Mn2PtNi [Pmmm], (110) surface, 8.3 Å film / DFT-LDA (remark: doubtful) / work function: 5.61 eV
KNa2Nb3O9 [P3m1] / PBE0@PBE / computed band gap: 4.92 eV
spinel MgGa2O4 [Fd-3m], neutral O interstitial, 28-atom cell, from the pure elements / revPBE (remark: doubtful: it includes the strain energy of another functional's geometry) / formation energy: 2.82 eV
indium aluminum nitride In5AlN6 [P3m1], Al_i^0, 36-atom supercell / DFT (PBEsol) / largest shift of a host atom: 0.614 Å
WTe2 [Pmn21] / PBE+D3(BJ) / lattice constant a: 3.484 Å / lattice constant b: 6.264 Å / lattice constant c: 13.62 Å / density: 9.809 g/cm³ / mean distance to the nearest neighbour: 2.747 Å / mean spacing of the layers: 6.812 Å; vs measured: a = 3.496, b = 6.282, c = 14.073 Å (orthorhombic Td, earlier experimental lattice parameter, on the paper's own axes), density = 9.43 g/cm³
gallium aluminum phosphide GaAlP2 [P3m1], (11-20)-oriented surface, 9.7 Å thick layer / revPBE+D3 (remark: doubtful: it includes the strain energy of another functional's geometry) / surface energy: 0.96 J/m2
indium aluminum nitride InAl3N4 [P3m1], Ge_Al (site 1 of 3), site fraction 1/12 / DFT-LDA / computed widest gap near the Fermi level: 1.204 eV / computed gap between filled and empty levels: 0.000 eV
InAlAsSb [P3m1], (11-20) surface, 6.5 Å film / DFT-LDA (remark: doubtful: it includes the strain energy of another functional's geometry) / surface energy: 0.66 J/m2
HZO [P-4m2], N_O (next to 2 Hf), biaxial ε∥ = -1% on (001), 6.25% N / DFT (PBEsol) / lattice constant a: 3.533 Å / lattice constant c: 5.224 Å / mean distance from the doped site to its 2 nearest neighbours: 2.094 Å / change in volume per atom: 0.697 %
scandium indium gallium nitride Sc2InGaN4 [P21/m], (010)-oriented surface, 7.9 Å thick layer / hybrid DFT (HSE06) / electron affinity: 2.83 eV
corundum-type indium oxide / DFT (PBEsol) / formation energy: -1.66 eV/atom; vs measured: formation enthalpy = -925.92 kJ/mol, or -1.9193 eV/atom (α, 298 K)
iridium palladium copper boride Ir2PdCuB2 [Cc] / PET-MAD-S 1.6 (machine-learned potential) / shear modulus (Hill average): 78.18 GPa / Young's modulus (Hill average): 209.7 GPa
wurtzite cadmium sulfide(11-20) surface [P63mc], 8.3 Å thick layer / DFT (r2SCAN) / mean distance to the nearest neighbour: 2.487 Å / distance between the film's outermost nuclei: 6.567 Å / shortest distance between two atoms: 2.460 Å
PdPtTe4O10 [P-1], two-dimensional structure, 2-layer slab / rVV10 / computed smallest direct gap: 0.483 eV
copper(111) surface, 16.8 Å thick layer / revPBE (remark: doubtful: it includes the strain energy of another functional's geometry) / surface energy: 1.14 J/m2; vs measured: Cu (Fm-3m): mean surface energy = 1.6 J/m² (solid just below melting point, approximate)
Hf2CSn MAX phase [P63/mmc], Sn_Hf^0, 32-atom supercell / DFT (r2SCAN) / mean outward shift of the defect site's first shell of neighbours: 0.077 Å / largest shift of a host atom: 0.086 Å